Simulation summary

Crystal, Symmetry, Case, expt., Theory, Average volume per atom [Å^3/atom]
1T-SnSe₂, -, -1% strain applied along the [11̄00] axis, unstrained SnSe2 (P-3m1): volume 25.73 Å³/atom (diffraction), rev-vdW-DF2, 26.8
ordered In₀.₅Ga₀.₅Te, P6₃mc, -, -, PBE+D3(BJ), 32.3
ordered Sr₀.₅Ba₀.₅NbO₃, Fm3̄m, -, -, GGA-PBE, 13.7
Heusler TiCo₂Mn, Fm3̄m, -, -, GGA-PBE, 12.4
O2 Zr1, P4₂/nmc, -, volume 11.13 Å³/atom (diffraction), GGA-PBEsol, 11.0
S6 Sn1 Ta3, P6₃/mcm, -, -, MACE-MPA-0 (machine-learned potential), 21.6
Au4Al5Ga3, P-42m, P-42m order with 42% unlike pairs, -, MACE-MPA-0 (machine-learned potential), 19.0
ordered Ga₀.₅Al₀.₅P, R3m, -, -, GGA-PBE, 20.9
Pb1 S1 Sn1 Te1, Pmmn, -, -, PET-OMat-S (machine-learned potential), 30.0
Pb1 S2 Sn1, P2₁/c, -, -, LDA, 23.8
ZrTiO4, P-4m2, at 4 GPa, -, rigid-ion Morse (force field), 10.9
Al1 B1 Ga2 N4, Pm, -, -, LDA, 9.4
BaZrAl8, C2/m, -, -, GGA-PBEsol, 20.4
ordered W₀.₅Mo₀.₅, Cmmm, "biaxial ε_∥ = +0.75%, (010) plane", -, GGA-PBE, 16.1
ordered InSb₀.₅As₀.₅, P4̄m2, +3% strain applied along the [001] axis, -, WC, 32.2
C4 Ge4 Pb1 Si7, P3m1, -, -, PET-OMat-S (machine-learned potential), 15.9
ordered Zr₀.₂₅Hf₀.₇₅Si, Pm, -, -, PET-MAD-S 1.6 (machine-learned potential), 17.1
Fe1 Mn5 O8, Cm, -, -, PBE+U, 11.6
In1 Sb1 Te3, Cm, P = 2 GPa, -, GGA-PBEsol, 32.8
B2 Lu1 Os3, P6/mmm, "biaxial ε_∥ = +0.8%, (101̄0) plane", unstrained B2 Lu1 Os3 (P6/mmm): volume 13.16 Å³/atom (diffraction), GGA-PBEsol, 13.1
Al4 Cu2 Ni3 Ru1, P3m1, -, -, GGA-PBEsol, 13.4
face-centered cubic Pt, -, -, volume 15.08 Å³/atom (diffraction), r²SCAN, 15.3
Mo2 W1, Fmmm, -, -, AM05, 15.5
ordered PbS₀.₂Se₀.₂Te₀.₆, I4mm, +1.6% strain applied along the [001] axis, -, PET-MAD-S 1.6 (machine-learned potential), 32.9